Simulation summary

crystal; space group; system; theory; remark; result; measured
monoclinic Zn2YLaCs2Te6; No. 12; -; r2SCAN+SOC; doubtful: it includes the strain energy of another functional's geometry; formation energy -1.3 eV per atom; -
monoclinic ordered Ge0.5Si2.5N4; No. 6; C on the N site (C(N)) (site 1 of 8), 6.25% C; r2SCAN; -; "unit cell dimension a 7.711 Å; cell length b 2.928 Å; lattice parameter c 7.747 Å; average of the 3 shortest interatomic distances from the doping site 1.836 Å; relative change in volume per atom 1.349 %"; -
trigonal W2TaTi; No. 164; Hf on the Ti site (Hf(Ti)) (next to 6 Ta and 8 W), 16.7% Hf; LDA; -; DOS within ~0.4 eV of E_F 0.999 states/eV per atom; -
monoclinic AlNbO4; C2/m; (100) surface, 17.5 Å film; revPBE; -; ionization potential 7.4 eV; -
WMoSi4; P4/mmm; (110) surface, 9.0 Å film; PBEsol; -; "mean nearest-neighbour distance 2.531 Å; film thickness (nucleus to nucleus) 6.892 Å; minimum nearest-neighbour distance 2.500 Å"; -
rhombohedral IGZO; No. 160; neutral Ga-on-In antisite defect (Ga(In)), 28-atom cell, from the pure elements; PBE; doubtful: it includes the strain energy of another functional's geometry; formation energy E_f -0.7 eV; -
low cristobalite (silica); -; (001)-oriented surface, 5.3 Å film; HSE06@PBE; -; EA 4.1 eV; SiO2 (amorphous): electron affinity 0.9 eV (298 K)
Hf2SeSTe2; -; free-standing 2D crystal; WC; -; work function φ 4.8 eV; -
BiSnSbTe4; -; neutral Bi-on-Sb antisite defect (Bi(Sb)) in a sheet, 28-atom cell, from the pure elements; PBE; -; formation energy E_f -0.3 eV; -
rorisite (CaFCl); No. 129; -; PET-MAD-S 1.6 (machine-learned potential); -; average volume per atom 17 Å^3/atom; volume 17.23 Å³/atom (diffraction)
ZrS2; Pca21; (100) surface, 6.4 Å film; r2SCAN; -; ionization potential 4.6 eV; ZrS2 (P-3m1): ionisation energy 6.9 eV (single crystal, (001) face, photoemission threshold)
demicheleite-(Br) (bismuth sulfobromide); -; neutral Br-on-S antisite defect (Br(S)), 24-atom cell; RPBE+D3(BJ); -; "calculated widest gap in the density of states around E_F 1.850 eV; calculated highest occupied to lowest unoccupied eigenvalue gap 0.000 eV"; undoped BiSBr (SbSI type, Pnma): band gap 1.88 eV
monoclinic Zn3MgGe4O12; No. 5; -; r2SCAN; doubtful: it includes the strain energy of another functional's geometry; ΔE_mix vs. C2/c MgGeO3 and C2/c ZnGeO3 -1.625 meV atom⁻¹; -
trigonal Pb3C2Ge; No. 156; (11-20)-oriented surface, 8.0 Å film; r2SCAN; doubtful: it includes the strain energy of another functional's geometry; surface energy σ 0.6 J m-2; -
CuInTe2; I-42d; -; PBE; -; calculated minimum direct band gap 0.264 eV; band gap 1.0 eV
B6N3As2P; P31m; (10-10) surface, 13.4 Å film; PBEsol; doubtful: it includes the strain energy of another functional's geometry; surface energy σ -0.9 J m-2; -